rock-salt ZrN (Fm-3m) was studied in r2SCAN, where its phonon-limited resistivity at 300 K along the best direction in r2SCAN equals 14.45 μΩ cm.

V4Ni2O9 (P1) was studied in Meep, on r²SCAN+U with the gap of HSE06, where its wire-grid extinction ratio at 365 nm equals 2.4 dB and its wire-grid transmittance at 365 nm equals 90 %.

rhombohedral NbLiO3 (R3c) was studied in r²SCANh (remark: without LO-TO splitting), where its highest zone-center phonon equals 907 cm⁻¹. In the lab, NbLiO3 (R-3) shows a highest zone-centre phonon of 738 cm⁻¹ (powder, Raman scattering).

Within PBEsol, a (102) slab of Ni4RbAs3 (P4/mmm) (no spin) is found to have a surface energy of 0.6 J/m².

Within r2SCAN, the (11-22) surface of ZrRh6Ge4 (P-6m2) (remark: perhaps lowered by a distortion) is found to have a surface energy of 1.7 J/m².

Within r2SCAN, CuPr2Si (P2_1/m) is found to have a bulk modulus of 61 GPa.

The (011) surface of RbAu3Ga2 (Pnma) was studied in r2SCAN, where its work function equals 3.3 eV.

ZnHg2Se3 (Cc) was studied in Boltzmann equation in r²SCAN, where its share of the lattice thermal conductivity that is tunnelling between modes at 300 K by the Boltzmann equation in r2SCAN equals 22.31 % and its mean width of the phonons, as a share of their frequency, at 300 K by the Boltzmann equation in r2SCAN equals 7.08 %.